Simulation summary

PbSn5S6 (space group C2/m) by r²SCAN+rVV10 (remark: doubtful: it includes the strain energy of another functional's geometry) -> formation energy from the elements -0.53 eV/atom
C20H16Cl4Cu4As4 (space group P-1) by LDA (remark: doubtful) -> hole effective mass (harmonic mean over directions) 6.602 m0
MgZrAu (space group No. 129) by HISS -> density of states N(E) averaged over approximately EF ± 0.2 eV 0.234 states/eV per atom
TiVSn2S8 (space group No. 164) by LDA -> magnetization M 0.08 μ_B/atom
CrMoAs2 (space group No. 26), P = 8 GPa by r2SCAN -> distance from chromium to the furthest atom in its first coordination sphere 2.501 Å, change in cell volume -4.104 %
Tl2CdPbS4 (space group No. 121) by r2SCAN -> conduction-band effective mass 0.49 m0
Cu2GeSe3 (space group No. 8) by PBEsol -> lattice constant a 6.850 Å, cell length b 11.78 Å, lattice constant c 6.744 Å, D_calc 5.658 g/cm^3, ⟨dNN⟩ 2.366 Å, lattice angle β of the conventional cell 109.7 deg; vs experimental value: Cu2GeSe3 (Imm2): density = 5.57 g/cm³
Fe2Mn (space group No. 164) by MACE-MPA-0 (machine-learned potential) -> GH 78.43 GPa, Hill Young's modulus EH 191.4 GPa, elastic constant C11 275.8 GPa, elastic constant C12 50.88 GPa, elastic constant C13 14.21 GPa, elastic constant C33 315.6 GPa
Ta2O5 (space group No. 55) by mBJ -> conduction-band effective mass 0.83 m0
Nb5CN4 (space group R-3m), at 5 GPa by r2SCAN -> change in cell volume -1.545 %
Ag2Al (space group Pmmn), -1% biaxial strain in the (001) plane by PBEsol -> density of states N(E) averaged over approximately EF ± 0.2 eV 0.314 states/eV per atom, ΔE vs. the undeformed cell 1.500 meV per atom, average in-plane stress (tensile positive) -1.606 GPa
ordered Hf2IrAs0.75P0.25 (space group No. 8) by r2SCAN -> mean bond length between the Ir site and its 9 nearest neighbours 2.757 Å
Mg4ZrAg5 (space group No. 123), (110) in-plane biaxial strain of -0.5% by r2SCAN -> calculated E_gap 0.00 eV
MoIrCo6 (space group P4/mmm) by r2SCAN (remark: doubtful) -> average volume per atom 11.8 A^3/atom
Li2TlGaSe4 (space group No. 40) by PET-OMAD-S (machine-learned potential) -> formation energy from the elements -0.71 eV/atom
TaCo2 (space group Cmmm) by SevenNet-0 (machine-learned potential) -> average volume per atom 12.7 A^3/atom; vs experimental value: TaCo2 (Fd-3m): volume = 12.59 Å³/atom (diffraction)